Simulation summary

r²SCAN+D4 run on Ca2CuO3 [Immm, #71] finished: compression modulus = 127 GPa
SCAN run on scheelite LiYF4 finished: compression modulus = 88 GPa; vs measured: bulk modulus 81 GPa
PET-OMat, Reuss's bound at 300 K, on a structure that the potential relaxed and DFT didn't run on α-WB [I41/amd] finished: compression modulus = 330 GPa; vs measured: bulk modulus 381 GPa (powder, radial X-ray diffraction in a diamond anvil cell to 36 GPa)
AM05 run on Be2C [Fm-3m] finished: compression modulus = 205 GPa
BLYP, Reuss's bound, as under hydrostatic pressure run on PbFeO(BO3) [Pnma, #62] finished: compression modulus = 25 GPa
HSE06 hybrid DFT run on RbTiO(PO4) [Pna21, #33] finished: compression modulus = 88 GPa
PBE+D3 run on ZnO finished: compression modulus = 136 GPa; vs measured: bulk modulus 142.56 GPa (wurtzite, single crystal, 298 K, adiabatic, Hill average, ultrasonic pulse)
r2SCAN meta-GGA run on V [Im-3m, #229] finished: compression modulus = 193 GPa; vs measured: bulk modulus 162 GPa